DFT results

Ti₃SrBa₂O₉ (space group P3m1, #156) | HSE06+BSE | lowest direct exciton binding energy 0.488 eV | RI at 589 nm (incl. excitons) 2.437
Sc₂CsRbS₄ (space group P-6m2, #187) | PET-OMAD-S (machine-learned potential) | formation energy per atom -1.78 eV atom⁻¹
Al₃InAsBi₃ (space group Pmm2, #25) | r²SCAN | crystallographic density D_x 5.982 g/cm^3 | average nearest-neighbour interatomic distance 2.632 Å | lattice parameter a 4.461 Å | b-axis lattice constant 8.865 Å | c 6.301 Å | average distance from Al to its 4 nearest neighbors 2.707 Å
Al₆Mg₂CaC₆ (space group P-31m, #162) | OFR2 | electron effective mass m* 0.42 mₑ
ScCuS₂ (space group I-42d, #122) | PBEsol | atomic volume 20.2 A^3/atom; vs experiment: ScCuS2 (P3m1): volume 18.40 Å³/atom (diffraction)
ZnFeOsTa (space group Imm2, #44) | HISS | density of states N(E) averaged over approximately E_F ± 0.4 eV 0.241 states/eV per atom | spin polarization ratio near the Fermi energy 88.91 % | highest spin magnetic moment among all atomic sites 3.329 μB
CaY2SnC (space group P4/mmm) | rSCAN | density of states N(E) averaged over approximately E_F ± 0.2 eV 0.102 states/eV per atom
BeZnGe2As4 (space group I-4) | PET-OMat-S (machine-learned potential) | aggregate shear-wave velocity V_S 2.931 km/s | elastic Debye temperature θ_D 345.3 K
Ru₃Co₃Ta₂ (space group Fmmm, #69) | optPBE-vdW | theoretical electronic band gap 0.00 eV
Sn₃InAg₈ (space group Imm2, #44) | r2SCAN+SOC | density of states N(E) averaged over approximately E_F ± 0.4 eV 0.230 states/eV per atom
Hf₂ZrS₂Se₄ (space group P3m1, #156) | r2SCAN+D3(BJ) (remark: without LO-TO splitting) | highest phonon wavenumber at q = 0 (without LO–TO splitting) 325 cm^-1
LaTiAu2Ga (space group I-4m2) | PET-MAD-S 1.6 (machine-learned potential) | formation energy per atom -0.63 eV atom⁻¹
La₂CuN₂ (space group I4/mmm, #139) | r²SCAN | density of states N(E) averaged over approximately E_F ± 0.2 eV 0.319 states/eV per atom | isotropically averaged Drude plasma energy 3.946 eV | ħω_p,ab 4.129 eV | free-carrier plasma energy in the c direction 3.551 eV | orientation-averaged ρλ product 18.77 10⁻¹⁶ Ω m² | product of resistivity and electron mean free path in the ab plane 16.97 10⁻¹⁶ Ω m²
Rb2K2BeAsP (space group R3m), -3% uniaxial strain along [11-20] | PBEsol (remark: doubtful) | average high-frequency dielectric constant 4.614 | n_avg (long-wavelength limit, mean over directions) 2.148
Mo2RhPt (space group P4/mmm) | PBEsol | density of states N(E) averaged over approximately E_F ± 0.2 eV 0.711 states/eV per atom | average Fermi velocity 4.730 10⁵ m/s | arithmetic mean of the Voigt and Reuss shear moduli 169.5 GPa | E_VRH 428.6 GPa | elastic stiffness constant C11 435.4 GPa | elastic stiffness constant C12 272.0 GPa
La₂Cd₂Sb₂N (space group I4/mmm, #139) | PBEsol | density of states N(E) averaged over approximately E_F ± 0.2 eV 0.382 states/eV per atom | arithmetic mean of the Voigt and Reuss shear moduli 30.02 GPa | E_VRH 77.31 GPa | elastic stiffness constant C11 95.35 GPa | elastic stiffness constant C12 55.57 GPa | elastic stiffness constant C13 29.60 GPa
Zn₂GeTe₄ (space group I-42m, #121), -0.75% uniaxial deformation along [100] | B3PW91 | theoretical electronic band gap 1.72 eV
Ag2ZrSeTe2 (space group Cmc21) | r²SCAN (remark: doubtful) | hole conductivity effective mass (directional harmonic mean) 0.614 mₑ
BiIr₂Zr₂Sb (space group P-4m2, #115) | LDA | elastic stiffness constant C13 119.0 GPa | elastic stiffness constant C33 253.7 GPa | elastic stiffness constant C44 70.57 GPa | Poisson's ratio (Hill) 0.314 | longitudinal wave velocity of the polycrystalline aggregate 4.663 km/s | aggregate shear-wave velocity V_S 2.427 km/s
CaZn5As4 (space group P-3m1) | PBEsol (remark: without LO-TO splitting) | highest phonon wavenumber at q = 0 (without LO–TO splitting) 213 cm^-1
rhombohedral LaAlO3 (space group R-3c), -3% biaxial strain in the (0001) plane | SG4 | static dielectric constant ε_0 26.0; vs experiment: unstrained LaAlO3 (R-3c): static permittivity 23.4 (single crystal, microwave)
NbScO₄ (space group Cmc2₁, #36) | r2SCAN+rVV10 (remark: doubtful) | hole conductivity effective mass (directional harmonic mean) 2.227 mₑ
rock-salt ScS (space group Fm-3m), -0.75% uniaxial strain along [001] | r²SCAN | lowest optical phonon frequency at Γ (imaginary shown as negative) 313.9 cm^-1
Ga4BAs5 (space group I-4m2), on the lattice of Ga4BP5 | BLYP+D3(BJ) | theoretical lowest direct band-gap energy E_dir 0.638 eV
Cs₂TeS₂ (space group Cmc2₁, #36) | PBEsol | lowest optical phonon frequency at Γ (imaginary shown as negative) 38.39 cm^-1
Sn₂Cu₂Co (space group P-6m2, #187) | r²SCAN | density of states N(E) averaged over approximately E_F ± 0.2 eV 0.356 states/eV per atom
Al₄YMg (space group Immm, #71) | SevenNet-l3i5 (machine-learned potential) | lowest optical phonon frequency at Γ (imaginary shown as negative) 28.89 cm^-1
SnCaNa₂Cl₆ (space group R3, #146) | r2SCAN+rVV10 | electron effective mass m* 1.46 mₑ
GaV₆Ti (space group Amm2, #38), same cell size and shape as TiNb₆Ga | HSE06 | density of states N(E) averaged over approximately E_F ± 0.2 eV 0.922 states/eV per atom
1T-HfSe₂, sheared by +4.5% between the [1-100] and [0001] axes | optB86b-vdW | elastic strain energy 1.701 meV atom⁻¹ | shearing stress (τ) 0.451 GPa
TaK₃SeTe₃ (space group R3m, #160) | r²SCAN | electron effective mass m* 1.00 mₑ
CsCd4As3 (space group P4/mmm) | PBEsol | atomic volume 26.9 A^3/atom; vs experiment: volume 27.29 Å³/atom (200 K, diffraction)